Calculations on a two-dimensional structure of NbSSe (biaxially strained in plane by +0.5%) with PBEsol yield a calculated bandgap of 0.00 eV.
With PBEsol, we obtain for L12 Fe<sub>3</sub>Pd a N(E) within ~0.2 eV of E<sub>F</sub> of 1.133 states/eV per atom, an avg. Fermi velocity v<sub>F</sub> of 2.805 10⁵ m/s, a spin polarization P close to the Fermi level of -74.03 % and a largest local magnetic moment (spin contribution) of 2.763 Bohr magnetons.
With PBE, we obtain for a two-dimensional structure of VTe<sub>2</sub> a N(E) within ~0.2 eV of E<sub>F</sub> of 0.555 states/eV per atom, a spin polarization P close to the Fermi level of 0.59 % and a largest local magnetic moment (spin contribution) of 1.129 Bohr magnetons.
With r²SCAN+rVV10, we obtain for TiAs (P6<sub>3</sub>/mmc) (ε_[1-100] = -1.5%, uniaxial) a N(E) within ~0.2 eV of E<sub>F</sub> of 0.459 states/eV per atom.
With PBE0, we obtain for BaSrTi2O6 (Amm2) a calculated bandgap of 4.02 eV. As measured, Ba0.5Sr0.5TiO3 (alloy, Pm-3m) has an optical gap of 3.05 eV (film, spin-coated at 5500 rpm on Si(100), annealed 850 C, reflectance Tauc plot).
With PBE, we obtain for NbNiSi (F-43m) (in the MoNiSi lattice) a magnetic moment per atom of 0.00 μ_B/atom.
Calculations on θ-TaN with SevenNet-0 (machine-learned potential) yield a volume of 10.9 Å³/atom. In the lab, it shows a volume of 10.78 Å³/atom (diffraction).
With PBEsol, we obtain for LiAsO<sub>3</sub> (R-3c) ((0001) biaxial strain, ε<sub>∥</sub> = +1.5%, ε<sub>⊥</sub> = 0) a calculated direct gap E<sub>g</sub>,dir of 2.356 eV.